Calculated properties

tetragonal PrFe₃CoSi₄ (I4/mmm, tetragonal) was studied in r2SCAN meta-GGA, where its volume equals 13.2 Å³ per atom.

orthorhombic FeTa₂MoO₈ (Imm2, orthorhombic) was studied in r²SCAN+U, where its volume equals 11.6 Å³ per atom.

orthorhombic AlSiP₃ (Pnma, orthorhombic) was studied in r2SCAN meta-GGA, where its volume equals 17.8 Å³ per atom. Experimentally, it has a volume of 17.61 Å³/atom (diffraction).

Sr2SiS4 (P21/m) was studied in r²SCANh, where its volume equals 24.6 Å³ per atom.

Within r²SCAN+U, orthorhombic CoBO₃ (C222₁, orthorhombic) is found to have a volume of 8.9 Å³ per atom.

Within r²SCAN+rVV10, orthorhombic copper silver selenide (Cmcm, orthorhombic) is found to have a volume of 18.8 Å³ per atom. As measured, AgCuSe (Pmmn) has a volume of 17.57 Å³/atom (diffraction).

trigonal copper aluminum sulfide (P3m1, trigonal) was studied in r2SCAN meta-GGA, where its volume equals 16.4 Å³ per atom. Experimentally, CuAlS2 (I-42d) has a volume of 18.57 Å³/atom (diffraction).

Within r²SCAN+rVV10, orthorhombic BaAg₂SiS₄ (I222, orthorhombic) is found to have a volume of 22.6 Å³ per atom.

Within r2SCAN meta-GGA, hexagonal lead sesquioxide (P6₃22, hexagonal) is found to have a volume of 18.1 Å³ per atom. When Pb2O3 (P21/c) is measured, the volume is 15.28 Å³/atom (diffraction).

rhombohedral BaSn₂As₂ (R3̄m, rhombohedral) was studied in r²SCAN+rVV10, where its volume equals 29.2 Å³ per atom.

Within r2SCAN meta-GGA, LuF2 (Fm-3m) is found to have a volume of 13.5 Å³ per atom.

Within r²SCAN+U, orthorhombic CdNiTcO₄ (Imma, orthorhombic) is found to have a volume of 12.2 Å³ per atom.

Within r2SCAN meta-GGA, tetragonal Mn₂Co₂C (P4/mmm, tetragonal) is found to have a volume of 11.2 Å³ per atom.

RhAl2 (P4/mmm) was studied in r2SCAN meta-GGA, where its volume equals 16.7 Å³ per atom.

orthorhombic HgC₂H₆ (Pnnm, orthorhombic) was studied in r²SCAN+D4, where its volume equals 10.9 Å³ per atom.

trigonal Pb₅Mg₂Te₂I₁₀ (P3̄m1, trigonal) was studied in r²SCAN+rVV10, where its volume equals 38.2 Å³ per atom.